First-principles data

Task: estimate the r2SCAN result for Ti2NCl (P-6m2).
Answer: electronic density of states near the Fermi level (within about 0.2 eV) 0.463 states/eV per atom and mean Fermi velocity ⟨v_F⟩ 2.863 10⁵ m/s

Q: What does PBE give for InFe2GaO6 (P-3m1) (-0.75% biaxial strain in the (10-10) plane)?
A: The magnetization M is 0.53 Bohr magnetons per atom.

Q: What does MACE-MPA-0+D3(BJ) (machine-learned potential) give for TiSiC2 (P3m1)?
A: The elastic stiffness constant C44 is 71.31 GPa.

Task: estimate the Stillinger-Weber (force field) result for Cd6S3SeTe2 (P3m1) ([11-20] axis strained uniaxially by +1.5%).
Answer: volume per atom 28.3 A^3/atom

Task: estimate the PET-MAD-S 1.6 (machine-learned potential) result for HfZr3N4 (R-3m).
Answer: volume per atom 12.0 A^3/atom

Task: estimate the PBE result for NiMn2SnO6 (R3).
Answer: magnetization M 0.60 Bohr magnetons per atom

Q: What does RPBE give for Li2TaAsO6 (R3)?
A: The calculated E_g^dir is 3.085 eV.

Task: estimate the revPBE result for a two-dimensional (2D) nanosheet of PtSe2.
Answer: average electron effective mass 0.34 m₀

Task: estimate the LAK result for Cu2AuSn (Fm-3m).
Answer: electronic density of states near the Fermi level (within about 0.2 eV) 0.240 states/eV per atom and mean Fermi velocity ⟨v_F⟩ 12.14 10⁵ m/s

Q: What does RPBE give for LiCuCo2O4 (C2/m)?
A: The calculated VBM–CBM gap is 0.59 eV.

Task: estimate the MEAM (force field) result for Co4Pd (Cmcm) ([100] axis strained uniaxially by -1.5%).
Answer: total energy per atom referenced to zero strain 2.794 meV/atom and uniaxial stress σ (positive in tension) -5.094 GPa

Task: estimate the rev-vdW-DF2 result for AlB2N3 (Fmm2).
Answer: volume per atom 10.8 A^3/atom

Task: estimate the MACE-MPA-0 (machine-learned potential) result for ScGa5N6 (Cm).
Answer: compression modulus 151 GPa

Task: estimate the MACE-MPA-0 (machine-learned potential) result for Zn3SSe2 (I-4m2) (-3% uniaxial strain along [001]) (remark: without LO-TO splitting).
Answer: highest Γ-point phonon frequency 275 cm⁻¹

Task: estimate the PET-MAD-S 1.6 (machine-learned potential) result for W4C3Si5 (Cm) (remark: without LO-TO splitting).
Answer: highest Γ-point phonon frequency 776 cm⁻¹

Task: estimate the HSE06 result for brannerite-type ZnV2O6 (external pressure of 6 GPa).
Answer: calculated VBM–CBM gap 3.44 eV
As measured, ZnV2O6 (C2/m) at ambient pressure has a band gap of 2.09 eV (powder, diffuse reflectance).

Q: What does r2SCAN give for SmCo2Al3 (P6/mmm) (biaxially strained by +1% in the (0001) plane)?
A: The calculated VBM–CBM gap is 0.00 eV.

Task: estimate the PBE+D3(BJ) result for PdBr2 (C2/c) (+2.4% shear strain between [001] and [010]).
Answer: m_h* (harmonic average over directions) 1.626 m₀, total energy per atom referenced to zero strain 0.210 meV/atom and shear stress component 0.106 GPa

Q: What does HSEsol give for ordered Ga0.5Al0.5N (C2/m)?
A: The calculated VBM–CBM gap is 3.09 eV.

Task: estimate the PBE result for Ge2HfSnO6 (I4mm) (at 6 GPa).
Answer: volume per atom 13.2 A^3/atom

Task: estimate the SCAN result for a two-dimensional (2D) nanosheet of Hf2TiS3Se3.
Answer: ionisation energy 5.92 eV

Q: What does PBEsol give for a sheet of FeNbSe4?
A: The electronic density of states near the Fermi level (within about 0.2 eV) is 0.262 states/eV per atom.

Q: What does PET-OMat-S (machine-learned potential) give for ordered Ta0.375Nb0.625N (P3m1)?
A: The E_f is -1.17 eV atom⁻¹.

Task: estimate the PBE result for BiSbAs2O10 (P-1) (biaxially strained by -2% in the (100) plane).
Answer: distance from Bi to its farthest first-shell neighbor 2.175 Å and ε_⊥ (normal to the (100) plane) 1.046 %

Q: What does r2SCAN give for ZrS2 (Pca21) (external pressure of 7.5 GPa)?
A: The volume per atom is 18.8 A^3/atom.

Task: estimate the PBEsol result for murdochite-type Ni6MnO8 (Fm-3m) (remark: not the ground state).
Answer: electronic density of states near the Fermi level (within about 0.4 eV) 0.727 states/eV per atom, spin polarization near the Fermi level -31.49 % and maximum site-projected spin moment 2.713 μB

Task: estimate the PBE result for TmFePd3C (Pnma).
Answer: E_f -0.15 eV atom⁻¹

Task: estimate the r2SCAN result for cubic LaTiO3 (Pm-3m) (-2.4% biaxial strain in the (001) plane).
Answer: crystal density 6.581 g/cm3, average nearest-neighbor distance ⟨d_NN⟩ 2.097 Å, minimum first-shell distance around La 2.716 Å, distance from La to its farthest first-shell neighbor 2.778 Å and ε_⊥ (normal to the (001) plane) 1.997 %

Task: estimate the HSEsol result for Ge2SbAlSe5 (P3m1).
Answer: calculated VBM–CBM gap 0.62 eV

Task: estimate the PBE result for YScSi2O7 (C2).
Answer: avg. NN distance at the Sc site (6 neighbors) 2.140 Å

Task: estimate the PBE result for Cr3Ru3B (Fd-3m).
Answer: volume per atom 12.4 A^3/atom

Task: estimate the PBE+D3(BJ) result for B4N3P (P3m1) (remark: doubtful: the cell may not be fully relaxed).
Answer: cell parameter along the c axis 32.59 Å and crystal density 2.111 g/cm3